{"compound": "Na2Mg(H2P2O7)2·4H2O", "space_group": "P2_1/m", "measured": "volume = 10.46 Å³/atom (diffraction)", "method": "r²SCAN+rVV10", "mean atomic volume [Å³ per atom]": 10.0}
{"compound": "Ti6NbZn5 intermetallic", "space_group": "Cmmm", "method": "DFT (r2SCAN)", "calculated band gap [eV]": 0.00}
{"compound": "aluminum chromium uranium oxide AlCrUO6", "space_group": "P-31c", "method": "r²SCAN+U", "n(U 5f) per atom summed over filled states": 2.3, "barycentre of the filled part of the U 5f band referenced to the valence band edge Ev [eV]": -2.85, "n(O 2p) per atom summed over filled states": 4.8, "barycentre of the filled part of the O 2p band referenced to the valence band edge Ev [eV]": -3.29}
{"compound": "Y6ScIn2 intermetallic", "space_group": "C2/m", "method": "DFT (r2SCAN)", "ΔHf [eV per atom]": -0.27}
{"compound": "K3CuH4", "space_group": "Pmmn", "method": "DFT (r2SCAN)", "Cu–H nearest-neighbor distance [Å]": 1.63, "K–H nearest-neighbor distance [Å]": 2.74}
{"compound": "gadolinium iridium iodide GdIrI6", "space_group": "C2", "method": "r²SCAN+rVV10 shifted to the HSE06 gap", "refractive index n (λ → ∞)": 2.34, "ε∞": 5.49, "refractive index n (λ = 589 nm)": 2.53, "birefringence Δn at long wavelengths": 0.073, "birefringence at 589 nm": 0.109, "energy at which direct absorption first reaches 1 per micrometre [eV]": 2.77}
{"compound": "lanthanum copper germanide La4CuGe3", "space_group": "Pmm2", "method": "DFT (r2SCAN)", "magnetization [T]": 0.004, "spin polarization at EF [%]": 29}
{"compound": "chromium titanium sulfide CrTi3S8", "space_group": "R-3m", "method": "r²SCAN+rVV10", "average Bader charge of Cr [e]": 1.39, "average Bader charge of Ti [e]": 1.84, "average Bader charge of S [e]": -0.87}
{"compound": "yttrium magnesium zirconium oxide Y2MgZrO", "space_group": "P4/mmm", "method": "DFT (r2SCAN)", "zz component of the Y electric-field-gradient tensor in its principal axis system [×10²¹ V/m²]": 3.48, "asymmetry parameter of the electric field gradient at Y": 0.56, "zz component of the Mg electric-field-gradient tensor in its principal axis system [×10²¹ V/m²]": -0.09, "asymmetry parameter of the electric field gradient at Mg": 0.00, "magnitude of CQ(Mg) [MHz]": 0.456, "frequency of the uppermost Mg NQR line [MHz]": 0.137}
{"compound": "Hf3Rh5 intermetallic", "space_group": "Pbam", "method": "DFT (r2SCAN)", "absorption cross section per particle volume (C_abs/V) for a small sphere immersed in water, 400 to 700 nm [μm²/μm³]": 12, "absorption cross section per particle volume (C_abs/V) for a small sphere immersed in water, 700 to 1350 nm [μm²/μm³]": 4.2}
{"compound": "manganese chromium telluride MnCr2Te6", "space_group": "C2/m", "method": "r²SCAN+rVV10", "N(EF) [per eV per atom]": 0.34}
{"compound": "CeCBr", "space_group": "C2/m", "method": "r²SCAN+rVV10", "n(Ce 5d) per atom summed over filled states": 1.9, "n(Ce 4f) per atom summed over filled states": 1.1, "barycentre of the filled part of the Ce 4f band referenced to the valence band edge Ev [eV]": -0.55, "n(C 2p) per atom summed over filled states": 3.0, "n(Br 4p) per atom summed over filled states": 5.3, "barycentre of the filled part of the Br 4p band referenced to the valence band edge Ev [eV]": -4.04}
{"compound": "palladium tin telluride Pd2SnTe", "space_group": "P2_1/c", "method": "DFT (r2SCAN)", "mean atomic volume [Å³ per atom]": 21.2}
{"compound": "PuOSe", "space_group": "P4/nmm", "method": "r²SCAN shifted to the HSE06 gap", "real part of the refractive index at 589 nm with the electric field perpendicular to c": 2.83, "n (E ∥ c, λ = 589 nm)": 3.34}
{"compound": "Cu15ZnAl4 intermetallic", "space_group": "P4/mmm", "method": "DFT (r2SCAN)", "N(EF) [per eV per atom]": 0.28}
{"compound": "ZrNiGa5 intermetallic", "space_group": "P4/mmm", "method": "DFT (r2SCAN)", "λ at the reflectance dip [nm]": 550, "reflectance at the dip [%]": 53}
{"compound": "Ag2BiMnS4", "space_group": "Pmn21", "method": "DFT (r2SCAN)", "ΔHf [eV per atom]": -0.38}
{"compound": "NiZn2 intermetallic", "space_group": "P4/mmm", "method": "DFT (r2SCAN)", "intensity reflection coefficient at 450 nm [%]": 38, "intensity reflection coefficient at 550 nm [%]": 53, "intensity reflection coefficient at 633 nm [%]": 60, "intensity reflection coefficient at 650 nm [%]": 61}
{"compound": "Ca2MgRh4P3", "space_group": "P-4m2", "method": "DFT (r2SCAN)", "unscreened plasma frequency [eV]": 3.46, "rms band velocity at the Fermi level [×10⁵ m/s]": 4.72, "ρ·λ [×10⁻¹⁶ Ω m²]": 21.1, "minimum plasma energy ħω_p [eV]": 3.26, "ωp,max [eV]": 3.82, "ρλ along the most favorable axis [×10⁻¹⁶ Ω m²]": 18.1}
{"compound": "TiV5Mo2 intermetallic", "space_group": "I4/mmm", "method": "DFT (r2SCAN)", "N(EF) [per eV per atom]": 1.13}
{"compound": "MgCoGa3 intermetallic", "space_group": "Pnma", "method": "DFT (r2SCAN)", "unscreened Drude plasma frequency ħω_p [eV]": 3.88, "smallest eigenvalue of the unscreened plasma frequency tensor [eV]": 3.16, "lowest plasmon frequency [eV]": 14.57, "solar energy absorption of an opaque layer [%]": 38, "visible light transmittance of a 10 nm film [%]": 18, "energy width ΔE of the hyperbolic window [eV]": 0.00}
{"compound": "lanthanum nickel carbide La3NiC4", "space_group": "C2/m", "method": "DFT (r2SCAN)", "average QTAIM atomic volume of La [Å3]": 22.4, "average QTAIM atomic volume of Ni [Å3]": 16.1, "average QTAIM atomic volume of C [Å3]": 13.7}
{"compound": "barium zirconium nitride BaZr3N4", "space_group": "P6_3/mmc", "method": "DFT (r2SCAN)", "unscreened Drude plasma frequency ħω_p [eV]": 4.62, "smallest eigenvalue of the unscreened plasma frequency tensor [eV]": 4.29, "lowest plasmon frequency [eV]": 2.13, "width of the transparency window above the plasmon [eV]": 0.25, "localized surface plasmon resonance quality factor −ε1/ε2 at 633 nm": 1.6, "solar energy absorption of an opaque layer [%]": 44}
{"compound": "CaP7", "space_group": "P21/c", "method": "DFT (r2SCAN)", "electron m* at 12° relative to the a axis [m0]": 0.59, "electron effective mass along b [m0]": 0.62, "electron effective mass at 12° from c* [m0]": 1.1}
{"compound": "LaZr2Cu intermetallic", "space_group": "P4mm", "method": "DFT (r2SCAN)", "N(EF) [per eV per atom]": 0.70}
{"compound": "cesium thallium iridium oxide Cs2Tl2IrO4", "space_group": "C2/m", "method": "r²SCAN+rVV10", "total magnetic moment per atom [μB/atom]": 0.00}
{"compound": "YNi4Sn intermetallic", "space_group": "F-43m", "method": "DFT (r2SCAN)", "average Bader charge of Y [e]": 1.59, "average Bader charge of Ni [e]": -0.42, "average Bader charge of Sn [e]": 0.08}
{"compound": "BaCu(SeO4)2", "space_group": "P-1", "method": "DFT (r2SCAN)", "hole mass mh at 17° off the b-axis [m0]": 15, "hole effective mass mh* at 17° from [100] [m0]": 27}
{"compound": "barium copper selenide BaCu2Se2", "space_group": "I4/mmm", "method": "DFT (r2SCAN)", "B/G": 2.76, "longitudinal sound velocity [km s⁻¹]": 3.74, "speed of sound (transverse waves) [km s⁻¹]": 1.85, "Debye sound velocity vD [km s⁻¹]": 2.08, "Debye temperature [K]": 222, "lower limit of lattice thermal conductivity [W/m·K]": 0.54}
{"compound": "cesium thallium iron fluoride CsTl2FeF6", "space_group": "P2_1/c", "method": "r²SCAN+U", "average Bader charge of Cs [e]": 0.91, "average Bader charge of Tl [e]": 0.87, "average Bader charge of Fe [e]": 2.13, "average Bader charge of F [e]": -0.80}
{"compound": "magnesium gallium vanadium oxide MgGaVO4", "space_group": "P4_1", "method": "hybrid DFT (HSE06)", "calculated band gap [eV]": 3.25}
{"compound": "lanthanum platinum aluminum silicide La2Pt3Al4Si", "space_group": "P-4m2", "method": "DFT (r2SCAN)", "imaginary part of the dielectric constant due to interband transitions at 3 eV": 10, "imaginary part of the dielectric constant due to interband transitions at 5 eV": 8.2}